First-principles data

r2SCAN+rVV10 run on tetragonal Bi₄ZnY₂ (No. 115) finished: atomic volume = 28.0 Å³ per atom
r²SCAN run on tetragonal Cu₂YB₂C (No. 139) finished: atomic volume = 11.4 Å³ per atom
r2SCAN+U run on trigonal UMgRbBr₆ (No. 163) finished: atomic volume = 38.4 Å³ per atom
r2SCAN+rVV10 run on monoclinic IrInF₆ (No. 12) finished: atomic volume = 13.1 Å³ per atom
r²SCAN run on Sr3Pd2Zn4 (C2/m) finished: atomic volume = 24.4 Å³ per atom
r2SCAN+rVV10 run on Tc2Br3F3 (P2/c) finished: atomic volume = 22.6 Å³ per atom
r2SCAN+rVV10 run on triclinic InRbP₂Se₆ (No. 2) finished: atomic volume = 27.5 Å³ per atom
r²SCAN run on tetragonal Rh₄MgSr₂P₃ (No. 115) finished: atomic volume = 17.3 Å³ per atom
r²SCAN run on Ni21Zn2B20 (I4/mmm) finished: atomic volume = 8.4 Å³ per atom [experiment: volume = 8.63 Å³/atom (293 K, diffraction)]
r2SCAN+U run on monoclinic V₄Cr₂O₁₃ (No. 14) finished: atomic volume = 14.5 Å³ per atom [experiment: volume = 14.33 Å³/atom (298 K, diffraction)]
r²SCAN run on Sc5Ga6Al (Immm) finished: atomic volume = 18.2 Å³ per atom
r²SCAN run on rhombohedral Sn₄AgRh₂ (No. 166) finished: atomic volume = 21.2 Å³ per atom